Computed values

formula & symmetry & system & theory & remark & result & lab value \\
\hline
L12 Sn3La (111) surface & - & d_slab = 8.2 Å & PW91 & doubtful & density of states within about 0.2 eV of the Fermi level 0.429 states/eV per atom & - \\
cubic GeTe (100) surface & Fm-3m & d_slab = 18.0 Å & PBE+rVV10L & - & ionization potential 4.29 eV & - \\
Sn2W & P6_222 & - & r²SCAN & - & calculated band gap 0.23 eV & - \\
GaAl2PAs2 & P3m1 & (11-20) surface, 7.9 Å film & HSE06@PBE & - & ionization potential 5.77 eV & - \\
ordered Ge0.5Si0.5O2 & Cmmm & point defect V(Ge)×, +2% biaxial strain in the (001) plane ({001} in the parent tetragonal cell), 24-atom supercell, referenced to the pure elements & PBE & doubtful: it includes the strain energy of another functional's geometry & formation energy 10.02 eV & - \\
ordered Ba0.5Sr0.5Ti0.5Hf0.5O3 & I-4 & - & PBEsol & doubtful & hole mass (harmonic mean over directions) 1.376 m_e & - \\
Rb2PdTe2 & Immm & (100) surface, 4.0 Å film & optB88-vdW & doubtful: it includes the strain energy of another functional's geometry & surface energy 0.50 J/m2 & - \\
ordered Zr0.5Ti0.5Si (110) surface & Pmn2_1 & d_slab = 9.7 Å & LDA & - & work function 4.14 eV & - \\
ordered PdGe0.5Si0.5 (001) surface & P2_1/m & d_slab = 12.6 Å & PBE & - & surface energy 1.12 J/m2 & - \\
ZrS2 & P-3m1 & nanosheet, 5L & PBE+D3(BJ) & - & cleavage energy 0.43 J/m2 & - \\
ordered W0.5Mo0.5O3 & Amm2 & - & HSE06 & - & calculated smallest direct gap 1.897 eV & - \\
orthorhombic KCNS & - & point defect P(N), substituted fraction x = 1/8 & WC & doubtful: it includes the strain energy of another functional's geometry & substitution energy 1.85 eV & - \\
W2C & P-31m & neutral C vacancy (site 1 of 2), 27-atom cell, C-rich & PBE & doubtful: it includes the strain energy of another functional's geometry & formation energy 0.48 eV & - \\
rock-salt PbTe & - & point defect V(Te)×, 32-atom supercell & PBE & - & calculated widest gap near the Fermi level 0.234 eV; calculated gap between filled and empty levels 0.234 eV & undoped PbTe (rock salt, Fm-3m): band gap = 0.19 eV (4 K, earlier experiment) \\
Sb2Te3 & Pnma & nanosheet, 1-layer & HSE06@PBE & - & ionization potential 5.03 eV & - \\
ordered GaAs0.8Sb0.2 (11-20) surface & R3m & d_slab = 4.1 Å & AM05 & - & ionization potential 5.03 eV & - \\
Nb2TaN3 (11-20) surface & P-6m2 & d_slab = 8.8 Å & PET-OMat-S (machine-learned potential) & - & surface energy 2.71 J/m2 & - \\
ordered GaSb0.25As0.75 & P-43m & - & PBE & - & volume 25.3 Å³/atom & - \\
corundum-type In2O3 (0001) surface & - & d_slab = 4.8 Å & PBEsol & - & ionization potential 5.65 eV & In2O3 (Ia-3): ionisation energy = 8.15 eV \\
GaTlTe2 (101) surface & I4/mcm & d_slab = 7.9 Å & HSE06@PBE & - & electron affinity 3.70 eV & - \\
L10 FeNi (110) surface & P4/mmm & d_slab = 10.5 Å & PBEsol & - & surface energy 2.79 J/m2 & - \\
ordered In0.5Ga0.5P0.5As0.5 & I2_12_12_1 & - & HSEsol & - & calculated band gap 0.99 eV & - \\
InS & - & Sb substituting for S in a sheet, 5.56% Sb & PBE & doubtful & ionization potential 6.04 eV & - \\
Na3Li5Se4 & P-43m & - & PBE+D3 & - & volume 20.7 Å³/atom & - \\
LaNO4 & I41/amd & - & MACE-MPA-0 (machine-learned potential) & - & elastic constant C44 28.42 GPa; Poisson's ratio (Hill average) 0.391; longitudinal speed of sound in a polycrystal 4.987 km/s; transverse speed of sound in a polycrystal 2.113 km/s; elastic Debye temperature 304.9 K & - \\
Hg2CdTe3 & Imm2 & - & PBEsol & - & lattice constant a 4.618 Å; lattice constant b 13.82 Å; lattice constant c 6.488 Å; density 7.192 g/cm³; mean distance to the nearest neighbour 2.816 Å; shortest distance between two atoms 2.814 Å & - \\
Zr2PbBaO6 & Amm2 & point defect V(O)× (site 4 of 4), 30-atom simulation cell, with respect to the elemental phases & PBEsol & - & formation energy 4.91 eV & - \\
Al2NP (11-20) surface & P3m1 & d_slab = 7.0 Å & r²SCAN & - & ionization potential 5.54 eV & - \\
hP12-WB2 & - & - & PBEsol & - & density of states within about 0.4 eV of the Fermi level 0.269 states/eV per atom & - \\
ZrTiNi8As4 & Cmmm & - & LAK & doubtful: it includes the strain energy of another functional's geometry & formation energy -0.41 eV/atom & - \\
Nowotny–Juza ZnLiP (110) surface & - & d_slab = 10.2 Å & PBE0@PBE & - & electron affinity 2.40 eV & - \\
alpha-Rh2O3 (0001) surface & - & d_slab = 9.4 Å & HSE06 & - & calculated band gap 1.89 eV & bulk Rh2O3 (I, R-3c): band gap = 1.4 eV \\